Compound	Symmetry	System	Theory	Result	expt.
SeSnTeZn	No. 6	ε<sub>biax</sub> = -2% in the (001) plane	r2SCAN	volume 29 Å³ per atom	-
Fe<sub>2</sub>Ni<sub>4</sub>PdPt	No. 47	-	EAM (force field)	lowest optical phonon at the zone centre (negative if imaginary) 98.88 cm⁻¹	-
γ-N<sub>4</sub>Si<sub>3</sub>	-	ε<sub>biax</sub> = -1.6% in the (110) plane	r2SCAN	volume 8 Å³ per atom	unstrained N4Si3 (P63/m): volume = 10.39 Å³/atom (200 K, diffraction)
BP	No. 187	-	LDA	calculated band gap 0.6 eV	BP (F-43m): band gap = 2.0 eV (300 K)